Calculated properties

| Crystal | Symmetry | System | Theory | Remark | Result | measured |
|---|---|---|---|---|---|---|
| K3Tl2Bi3 | Cmcm | - | r2SCAN+rVV10 | - | density 6.63 g/cc; atomization energy per atom 2.22 eV per atom; D(EF) 0.397 per eV per atom | - |
| Ta2TeSe3 | P63mc | - | optB86b-vdW | - | cell volume per atom 22.9 A^3/atom | - |
| LuCo4B4 | P42/nmc | - | r²SCAN | - | cell volume per atom 9.4 A^3/atom | - |
| Cr2AsO6 | P42/mnm | - | r2SCAN+U | - | density 5.36 g/cc; D(EF) 0.219 per eV per atom | - |
| CuNbI2Cl6 | Cm | - | HSE06 | - | computed direct gap Eg^dir 1.53 eV | - |
| tetragonal CsAuCl3 | I4/mmm | - | PBE | - | formation energy -1.11 eV per atom | - |
| HfNbN2 | R-3m | - | r²SCAN | - | density 11.10 g/cc; atomization energy per atom 7.12 eV per atom; D(EF) 0.32 per eV per atom | - |
| FeRhO4 | Cmmm | - | r2SCAN+U | - | total magnetic moment per atom 0.00 μB per atom | - |
| defect chalcopyrite mercury thiogallate | I-4 | - | r²SCAN | - | density 4.85 g/cc; energy relative to the most stable decomposition products -30 meV per atom | density = 5 g/cm³ (defect chalcopyrite) |
| K2CuPdCl6 | Pc | - | r2SCAN+rVV10 | - | cell volume per atom 24.3 A^3/atom | - |
| LaZnIn | P63/mmc | - | r²SCAN | - | formation energy -0.56 eV per atom | - |
| LaSm2Nb3O12 | I41/amd | - | r²SCAN | 4f moments left out | total magnetic moment per atom 0.00 μB per atom | - |
| BaFe2S3 | Cmcm | - | HSE06 | - | computed electronic band gap 2.10 eV | band gap = 0.16 eV (Arrhenius fit of resistivity) |
| SrZnSbF | P4/nmm | - | PBE | - | formation energy -1.78 eV per atom | - |
| CaLaNi10 | P6/mmm | double counting: fixed, kelvin: 600 | PBEsol+DMFT at 600 K with a fixed double counting, paramagnetic | - | paramagnetic DMFT band gap 0.0 eV; DMFT quasiparticle mass enhancement m*/mb 2.0; DMFT electronic specific heat coefficient per formula unit 93.4 mJ/(mol K²); max. long-lived local moment mz (DMFT, PM phase) 0.3 μ_B; max. local √⟨m_z²⟩ (DMFT) 1.02 μ_B | - |
| Se3I2Br2 | P-1 | - | r2SCAN+rVV10 | - | density 4.43 g/cc; energy relative to the most stable decomposition products 42 meV per atom; atomization energy per atom 2.01 eV per atom | - |
| Fe3CoN | Pm-3m | - | PBE | - | computed electronic band gap 0.00 eV | - |
| CsScP2O7 | P312 | - | r²SCAN | - | formation energy -2.79 eV per atom | - |
| Rb2FeCl5 | P4/mmm | - | r2SCAN+U | - | largest local moment 4.03 μ_B; magnetization 0.00 T; energetic preference for ferromagnetism over the lowest-lying alternative ordering -106.2 meV per magnetic atom | - |
| Eu2NiCuAs2 | Imm2 | - | r²SCAN | - | cell volume per atom 20.4 A^3/atom | - |
| antiperovskite La3SnC | - | - | r²SCAN | - | formation energy -0.62 eV per atom | - |
| BaHfTe3 | P63/mmc | - | r2SCAN+rVV10 | - | density 6.79 g/cc; atomization energy per atom 4.64 eV per atom; D(EF) 0.217 per eV per atom | - |
| NdAsO4 | I41/amd | - | r²SCAN | - | density 5.47 g/cc; energy relative to the most stable decomposition products -183 meV per atom | - |
| CoRuO4 | Cmmm | - | r2SCAN+U | - | total magnetic moment per atom 0.00 μB per atom | - |